Cd3Zn5S8 (P3m1) | Stillinger-Weber (force field) | shear modulus (Hill average): 35.45 GPa | Young's modulus (Hill average): 92.94 GPa | elastic constant C11: 138.4 GPa | elastic constant C12: 56.54 GPa | elastic constant C13: 53.67 GPa | elastic constant C33: 132.7 GPa
Al3GaAs4 (P-43m), -0.75% biaxial strain in the (111) plane | revPBE+D3(BJ) | calculated band gap: 1.3 eV; vs observed: unstrained Ga0.25Al0.75As (alloy, F-43m): band gap 2.0 eV (300 K, indirect, Schottky barrier photoresponse)
antifluorite K2ReBr6 (Fm-3m), -1.2% biaxial strain in the (001) plane | CHGNet 0.3.0 (machine-learned potential) (remark: not the ground state) | volume: 33 Å³/atom; vs observed: unstrained K2ReBr6 (Fm-3m): volume 31.65 Å³/atom (diffraction)
NbTa₅ (No. 10) | PET-MAD-S 1.6 (machine-learned potential) | formation energy: 0.0 eV/atom